CdGeCl6 (#148)
functional: GLLB-SC
calculated VBM–CBM gap: 3.20 eV

Ti2Ca3O7 (#44)
functional: GGA-PBEsol
volume: 12.0 Å3/atom

Ga4RbCs3H4 (#6)
functional: r²SCAN
density: 3.047 g/cm^3
lattice parameter a: 8.010 Å
b lattice parameter: 4.639 Å
β angle of the conventional unit cell: 103.6 degrees
first-shell ⟨d⟩ at the Cs site: 3.478 Å

InGe2Te3 (Immm), -1.5% biaxial strain in the (001) plane
functional: r²SCAN
volume: 27.5 Å3/atom

In2Cu5 (#66)
functional: WC
remark: doubtful: it includes the strain energy of another functional's geometry
E_form: 0.02 eV/atom

TlLi2AsS4 (#121), biaxially strained by +0.5% in the (100) plane
functional: SCAN
calculated lowest direct bandgap: 1.910 eV

MnMg3O4 (#65)
functional: r2SCAN+rVV10
calculated VBM–CBM gap: 2.50 eV

Ni2Co3IrTa2 (#65)
functional: HSE
mean density of states in a window of roughly ±0.2 eV centred on EF: 0.263 states/eV per atom
electron spin polarization in an energy window around EF: 17.27 %
highest spin moment of any atom: 1.313 μ_B

carbon ditelluride (#64)
functional: rVV10
volume: 32.9 Å3/atom

Al4Cu2Ti (#166)
functional: r²SCAN
density: 4.502 g/cm^3
mean nearest-neighbor separation: 2.505 Å
lattice parameter a: 4.154 Å
lattice constant c: 20.95 Å
average distance from the Cu site to its 11 nearest neighbors: 2.681 Å

In3AsS3 (Cm)
functional: LDA
remark: doubtful: the gap is so narrow that the bands may be crossed or inverted
calculated VBM–CBM gap: 0.09 eV

CdTi2Sc2Sb (#107)
functional: r²SCAN
magnetization M: 0.61 μ_B/atom

Ag3RbS2 (#12)
functional: r²SCAN
lattice parameter a: 16.06 Å
b lattice parameter: 4.298 Å
lattice constant c: 8.863 Å
density: 5.640 g/cm^3
mean nearest-neighbor separation: 2.654 Å
β angle of the conventional unit cell: 114.4 degrees
lab value: a = 16.13, b = 4.306, c = 8.77 Å (Guinier powder X-ray diffraction, on the paper's own axes)

PdHfSi (#62)
functional: r²SCAN
longest Pd bond length in the first coordination shell: 3.115 Å

Ti3Pd5 (P4/mmm)
functional: BEEF-vdW
E_form: -0.56 eV/atom

Nb5Ba2O9 (#123)
functional: PBEsol+DMFT
largest persistent d-electron local moment in the paramagnet: 0.149 μ_B
max. instantaneous d moment: 1.551 μ_B
quasiparticle mass enhancement: 1.155

C6H3I3 (#15)
functional: HSE06+D3
calculated lowest direct bandgap: 3.688 eV
mh* (harmonic average over directions): 1.691 m₀

paratellurite (tellurium dioxide), uniaxial strain ∥ [001]: +2%, transverse dimensions constant
functional: SevenNet-0 (machine-learned potential)
strain energy: 0.937 meV per atom
longitudinal stress in uniaxial tension (+) or compression (−): 0.882 GPa

RbAuF6 (R-3), +1% biaxial strain in the (0001) plane, other dimensions held
functional: MGGAC
calculated VBM–CBM gap: 3.23 eV

HfTiTl4Al6 (I-42m)
functional: PET-MAD-S 1.6 (machine-learned potential)
bulk modulus B: 68 GPa

ZrWCoSi2 (I-4m2), +3% biaxial strain in the (001) plane, other dimensions held
functional: r²SCAN
mean density of states in a window of roughly ±0.2 eV centred on EF: 0.658 states/eV per atom
electron spin polarization in an energy window around EF: -12.76 %
highest spin moment of any atom: 1.510 μ_B

Ti3Te4 (#12)
functional: PBEsol+DMFT
largest persistent d-electron local moment in the paramagnet: 0.452 μ_B
max. instantaneous d moment: 1.679 μ_B
quasiparticle mass enhancement: 1.355

TiZrGe2O8 (#82), biaxially strained by +2.4% in the (001) plane
functional: HSE
volume: 10.1 Å3/atom

IrSiP (#31), biaxially strained by +1.5% in the (010) plane
functional: r²SCAN
longest Si bond length in the first coordination shell: 2.470 Å
relative change in the (010) interplanar spacing: -0.952 %

NiPt5Fe4 (#123), at 1.5 gigapascals
functional: r²SCAN
lattice parameter a: 2.721 Å
lattice constant c: 18.46 Å
density: 15.28 g/cm^3
mean nearest-neighbor separation: 2.662 Å

Mo3Ti (#71)
functional: HSE03
mean density of states in a window of roughly ±0.2 eV centred on EF: 0.606 states/eV per atom

hafnium molybdate (#164)
functional: GGA-PBEsol
mh* (harmonic average over directions): 4.308 m₀

4Hb-tantalum diselenide, biaxially strained by -2.4% in the (10-10) plane
functional: r2SCAN+D3(BJ)
calculated VBM–CBM gap: 0.00 eV
lab value: unstrained TaSe2 (2H, P63/mmc): band gap = 0 eV (a metal, no gap)

calcite-type indium borate (#167), uniaxial strain ∥ [1-100]: +2%, transverse dimensions constant
functional: PET-OMat-S (machine-learned potential)
strain energy: 3.869 meV per atom
longitudinal stress in uniaxial tension (+) or compression (−): 5.524 GPa

Zn2CoFeHf8 (#139)
functional: r²SCAN
stiffness matrix element C13: 93.78 GPa
stiffness matrix element C33: 171.2 GPa
stiffness matrix element C44: 77.00 GPa
highest spin moment of any atom: 1.312 μ_B
isotropic Poisson ratio (VRH): 0.281
longitudinal sound speed in the polycrystalline material: 4.092 km/s

InCsCl3 (#148)
functional: LDA
remark: doubtful: it includes the strain energy of another functional's geometry
E_form: -1.62 eV/atom

SnLa (#63), sheared by +4.5% between the [100] and [010] axes
functional: optB86b-vdW
mean density of states in a window of roughly ±0.2 eV centred on EF: 0.850 states/eV per atom
mean magnitude of the group velocity on the Fermi surface: 3.172 10⁵ m/s